Simulation summary

Formula & Symmetry & Case & Method & Remark & Highest-frequency Γ mode without LO–TO splitting [1/cm] & experimental value \\
\hline
B2 cobalt aluminide & Pm-3m & biaxially strained by +1% in the (110) plane, cell otherwise fixed & PET-MAD-S 1.6 (machine-learned potential) & without LO-TO splitting & 349 & - \\
zirconium titanate (ZrTiO4) & C2/m & biaxially strained by +1.5% in the (010) plane, cell otherwise fixed & r2SCAN & without LO-TO splitting & 819 & unstrained ZrTiO4 (alloy, Pbcn): highest zone-centre phonon 799 cm⁻¹ (Raman spectroscopy) \\
zinc chromite (ZnCr2O4) & Fd-3m & biaxially strained by +1.2% in the (001) plane & MACE-MPA-0 (machine-learned potential) & not the ground state; without LO-TO splitting & 599 & unstrained ZnCr2O4 (cubic spinel, Fd-3m): highest zone-centre phonon 688 cm⁻¹ (single crystal, 300 K, Raman scattering) \\
rock-salt zinc(II) oxide & - & biaxially strained by +1% in the (001) plane & PET-MAD-S 1.6+D3(BJ) (machine-learned potential) & without LO-TO splitting & 307 & unstrained ZnO (P63mc): highest zone-centre phonon 551.7 cm⁻¹ (single crystal, 10 K, inelastic neutron scattering) \\